DFT results

Experiment gives Ag3AsO4 (P-43n) a band gap of 1.6 eV (powder). Ag3AsO4 (P-43n) was studied in HSE06, where its calculated E$_{gap}$ equals 1.2 eV.
LaRhI (P-3m1) was studied in r2SCAN, where its mass density equals 6.25 g cm⁻³, its decomposition energy (negative if stable) equals -25 meV atom⁻¹ and its cohesive energy E$_c$ equals 4.78 eV/atom.
Within r2SCAN+rVV10, Cu2In2Se3S (C2) is found to have a mass density of 5.56 g cm⁻³, a decomposition energy (negative if stable) of 2 meV atom⁻¹ and a cohesive energy E$_c$ of 3.65 eV/atom.
Within r2SCAN+rVV10 with the gap of HSE06, with independent particles, LiSr$_2$ReN$_4$ (P2$_1$/m) is found to have a maximum principal long-wavelength index of refraction of 2.38 and a Wemple–DiDomenico oscillator energy of 6.5 eV.
The (100) facet of TiSn$_2$O$_6$ (P4$_2$/mnm) was studied in r2SCAN, where its E$_{surf}$ equals 1.2 J/m2.
Within r2SCAN+rVV10, the (0001) facet of Sb$_2$SiTe$_4$ (R-3m) is found to have a valence band maximum below the vacuum level of 4.8 eV.
Within phonons at Γ and the response to a field (r2SCAN), Sr4PdO6 (R-3c) is found to have an ε$_s$ (AMSET input) of 14.6 and an effective polar-mode energy E$_{po}$ of 46 meV.
Within G₀W₀@r2SCAN, NaSn$_2$P$_2$ (R-3m) is found to have a G0W0 electron lifetime at 2 eV of 9.3 fs, an electron λ$_{inel}$ (2 eV, G₀W₀) of 4.4 nm, an electron λ$_{inel}$ (5 eV, G₀W₀) of 1.6 nm, a quasihole lifetime at 2 eV from one-shot GW of 3.7 fs and a hole IMFP at 2 eV (G0W0) of 1.8 nm.
Within r2SCAN, CsCuHfTe$_3$ (P2$_1$/m) is found to have a mass density of 6.20 g cm⁻³, a decomposition energy (negative if stable) of -20 meV atom⁻¹ and a cohesive energy E$_c$ of 3.89 eV/atom.
Within r2SCAN, Sc$_{12}$Ni$_6$Si (Im-3) is found to have a mass density of 4.28 g cm⁻³, a decomposition energy (negative if stable) of 36 meV atom⁻¹, a cohesive energy E$_c$ of 4.64 eV/atom and a DOS at the Fermi level of 1.22 per eV per atom.
Mg6AlO8 (Fm-3m) was studied in r2SCAN+rVV10, where its heat of formation equals -2.9 eV/atom.
Within an independent-particle absorption spectrum (r2SCAN, shifted to HSE06's gap), CaHf(BO$_3$)$_2$ (R-3) is found to have a calculated optical absorption edge minus bandgap of 0.05 eV, a birefringence (λ = 589 nm) of 0.068 and a refractive index at 589 nm of 1.77.
V$_2$Si$_2$O$_7$ (P-1) was studied in HSE06, on the structure from r2SCAN+U, of the electrons alone, at long wavelengths, where its Δn equals 0.126 and its optical refractive index equals 1.882.
Within PBEsol, CaW2B6 (Immm) is found to have a shear modulus of elasticity of 163 GPa and an E of 397 GPa.
Within r2SCAN, Sr$_2$Al$_2$Si$_3$ (C2/m) is found to have a mass density of 3.03 g cm⁻³, a decomposition energy (negative if stable) of 50 meV atom⁻¹, a cohesive energy E$_c$ of 3.91 eV/atom and a DOS at the Fermi level of 0.36 per eV per atom.
Within r2SCAN+rVV10, Sb3OSe3 (P63/m) is found to have a heat of formation of -0.4 eV/atom.
The (130) facet of CeV$_2$O$_5$ (Pbam) was studied in r2SCAN, where its E$_{surf}$ equals 1.2 J/m2.
Within r2SCAN, HfZn (Pm-3m) is found to have a magnetic moment per atom of 0.0 Bohr magnetons per atom.
Mn$_5$Co$_3$ (Cmmm) was studied in r2SCAN+rVV10, where its heat of formation equals -0.2 eV/atom.
Within r2SCAN, RaNb$_2$O$_6$ (C222$_1$) is found to have a r2SCAN-BTE κ$_l$ ∥ a at 300 K of 2.38 W/m-K, a b-axis κ$_l$ at T = 300 K obtained by solving the BTE with the r²SCAN functional of 1.79 W/m-K, a lattice contribution to the c-axis thermal conductivity at 300 K from Boltzmann transport theory at the r2SCAN level of 1.80 W/m-K, a r2SCAN BTE mean free path Λ$_{50}$ at 50% thermal conductivity accumulation at 300 K of 16.1 nm, a directionally averaged lattice thermal conductivity κ$_l$ at 300 K for a monoisotopic composition (Peierls–Boltzmann equation, r2SCAN) of 1.99 W/m-K and a four-phonon contribution to the total scattering rate of heat-carrying phonons at 300 K (BTE, r2SCAN) of 7.7 %.
Y$_2$SiS (I4$_1$/amd) was studied in Boltzmann equation in r2SCAN, where its fractional contribution of intermode tunnelling to κ$_{ph}$ at T = 300 K from the phonon Boltzmann equation in r2SCAN equals 1.19 % and its mean relative spectral width of the phonon modes at 300 K from Boltzmann transport theory at the r²SCAN level equals 0.78 %.
Within HSE06 with spin-orbit coupling, La2O2Te (P-3m1) is found to have a difference between the direct and fundamental band gaps (HSE06+SOC) of 0.13 eV and a decrease in the HSE06 bandgap on including SOC of 0.29 eV.
Y$_3$Au$_3$Sb$_4$ (I-43d) was studied in Boltzmann equation in r2SCAN, where its mean relative spectral width of the phonon modes at 300 K from Boltzmann transport theory at the r²SCAN level equals 1.73 %.
InSn$_2$S$_4$ (Cmmm) was studied in r2SCAN, where its heat of formation equals -0.5 eV/atom.
Within an optimally tuned hybrid, Rb5ErO4 (Pmmn, #59) (remark: 4f levels left out) is found to have a calculated E$_{gap}$ of 4.3 eV.
Cu3Ta7O19 (P63/m) was studied in r2SCAN+rVV10, where its mass density equals 8.68 g cm⁻³, its decomposition energy (negative if stable) equals 19 meV atom⁻¹ and its cohesive energy E$_c$ equals 7.02 eV/atom.
Within r2SCAN, ReNi$_7$ (Fm-3m) is found to have a mass density of 11.23 g cm⁻³, a decomposition energy (negative if stable) of 123 meV atom⁻¹, a cohesive energy E$_c$ of 4.91 eV/atom and a DOS at the Fermi level of 1.29 per eV per atom.
The (102) facet of AlNb$_3$O$_9$ (Pmc2$_1$) was studied in r2SCAN, where its E$_{surf}$ equals 0.8 J/m2.
Within r2SCAN, CaGe$_4$O$_9$ (C2) is found to have a max. principal κ$_L$ (300 K, BTE, r2SCAN) of 7.77 W/m-K.
Within r2SCAN+rVV10, Dy$_3$Pd$_2$In$_3$ (P-62m) is found to have a width of the hyperbolic energy window of 0.00 eV, a chroma √(a*² + b*²) of 6, a L* of 76.9, a CIE a* of 3, a yellowness (b*) of 5 and a lowest plasma energy ħω_p over all polarisations of 2.97 eV.
The (001) facet of UNiAs$_2$ (P4/nmm) was studied in r2SCAN, where its workfunction equals 5.0 eV.
Within r2SCAN, InCrTeO$_6$ (P-31c) is found to have a cell volume per atom of 11 Å³/atom.